First-principles data

crystal	symmetry	case	observed	theory	magnetization M [μB per atom]
MnS2 (manganese disulfide)	R-3m	-	-	rVV10	0.98
Li3RhO4	Cmmm	-2% biaxial strain in the (010) plane	-	DFT-LDA	0.00
L10 iron platinum	P4/mmm	+1% axial strain in the [100] direction	unstrained FePt (P4/mmm): net moment = 1.7 μB/atom	DFT (PBEsol)	1.61
Ge2 La1 Mn1 Pd1	I-4m2	at 20 GPa	-	HSE06 hybrid DFT	0.85
SmBi2O4Br	P4/mmm	-	-	HSE06 hybrid DFT	0.62
ZrTiCo6Al4	I4/mmm	-	-	r2SCAN meta-GGA	0.25
Ba2 Mn2 O8 Sr1	R-3m	biaxially strained by +1.5% in the (0001) plane	-	optB88-vdW+U	0.31
Ag3 Ti1	P63/mmc	biaxially strained by -2% in the (0001) plane	-	r2SCAN-L	0.38